Ca1 Gd1 Tl2 in Amm2 / r²SCAN / V/N: 29 Å³/atom
Ag1 Li1 S3 Si1 in P2₁, spin-paired calculation / r2SCAN+rVV10 / V/N: 20 Å³/atom
Co1 Ni2 in Cmcm / r²SCAN / V/N: 11 Å³/atom
Au7 In3 Pd8 in Cmmm / r2SCAN+rVV10 / V/N: 16 Å³/atom
La4N3F in R-3m / r²SCAN / V/N: 18 Å³/atom
ScTi2Ni4Pd5 in P4/mmm / r²SCAN / V/N: 14 Å³/atom
Ba12 Pd1 S28 Zn11 Zr2 in P1 / HSEsol / V/N: 24 Å³/atom
Ru4 Sn13 Sr3 in Pm3̄n / r²SCAN / V/N: 24 Å³/atom
Ni1 O4 V1 in C2/c / r2SCAN+U / V/N: 11 Å³/atom
C2 N3 Ti4 V1 in Immm / r²SCAN / V/N: 10 Å³/atom
Ag5 Bi1 Cs8 K4 Li1 Ta5 Te24 in F222 / r2SCAN+rVV10 / V/N: 39 Å³/atom
B3 Hf3 Sn2 in P6̄m2 / r²SCAN / V/N: 15 Å³/atom
B3 Co10 Ga1 in Fm3̄m / r²SCAN / V/N: 10 Å³/atom
Ba1 Ga2 Se4 in I422 / r2SCAN+rVV10 / V/N: 28 Å³/atom
Co4 Fe2 Pt9 Sc1 in P4/mmm / r²SCAN / V/N: 14 Å³/atom
diantimony tritelluride in P3̄c1 / r2SCAN+rVV10 / V/N: 34 Å³/atom; vs measured: Sb2Te3 (R-3m): volume 31.97 Å³/atom (302 K, diffraction)